Calculated properties

Task: estimate the PBE result for cubic HfPbO3 in Pm-3m (P = 2 GPa).
Answer: volume per atom 14 Å^3/atom
As measured, HfPbO3 (Pbam) at ambient pressure has a volume of 13.97 Å³/atom (diffraction).